At the rev-vdW-DF2 level, CsCl-type ScAu shows a ΔE_f of -0.8 eV/atom. As measured, it has a formation enthalpy of -152 kJ/mol.